Simulation summary

Formula & Symmetry & Case & Theory & Remark & Result & measured \\
\hline
tungsten(IV) selenide & - & 2D form & revPBE & - & EA 3.51 eV & - \\
half-Heusler LuNiBi & - & - & r2SCAN & - & enthalpy of formation -0.70 eV/atom & - \\
Al$_{2}$B$_{2}$N$_{3}$P & R3m, #160 & - & PBE+D3(BJ) & - & computed band gap 0.00 eV & - \\
Sn$_{3}$GeSi$_{2}$N$_{8}$ & Pm, #6 & - & PBE & - & CBM effective mass 0.25 m_0 & - \\
3C-carborundum & - & - & HSE06+D3(BJ) & - & computed lowest direct bandgap 5.754 eV & smallest direct gap 6.0 eV (cubic, 300 K) \\
CdZnTe$_{2}$ & R3m, #160 & - & bond-order (force field) & - & atomic volume 30.7 Å³/atom & - \\
C14 CaMg$_{2}$ & - & - & PBEsol & doubtful: the k-mesh, or the interpolation on it, may be too coarse & unit-cell parameter a 6.229 Å; c 9.863 Å & a = 6.22, c = 10.1 Å (MgZn2 type (C14)) \\
MoPt$_{2}$ & Immm, #71 & sheared by +1.5% between the [001] and [010] axes & EAM (force field) & - & strain energy E$_{s}$ 0.571 meV/atom; shear stress 0.786 GPa & - \\
indium oxide bromide & Pmmn, #59 & uniaxial [010] strain of +4.5% & PBE+D2 & - & strain energy E$_{s}$ 9.887 meV/atom; uniaxial normal stress (compression negative) 3.309 GPa & - \\
ZrNb3C4 & R-3m & +2% biaxial strain in the (0001) plane & PBEsol & - & unit-cell parameter a 3.243 Å; c 30.77 Å; density 7.431 g cm⁻³; mean distance to the closest neighbouring atom 2.260 Å; minimum first-shell coordination distance d$_{min}$ of Nb 2.249 Å; longest Nb–X distance (X = first-shell neighbor) 2.255 Å & - \\
cadmium diphosphate & C2/m, #12 & 3 GPa & SevenNet-l3i5 (machine-learned potential) & - & atomic volume 12.6 Å³/atom & Cd2P2O7 (P-1) at ambient pressure: volume 12.12 Å³/atom (292 K, diffraction) \\
silicon(IV) oxide & P6$_{2}$22, #180 & (11$\bar{2}$0) biaxial strain, ε = +1.6% & non-SCC DFTB (tight binding) & - & strain energy E$_{s}$ 4.515 meV/atom; direction-averaged in-plane stress σ$_{ip}$ (positive for tension) 3.482 GPa & - \\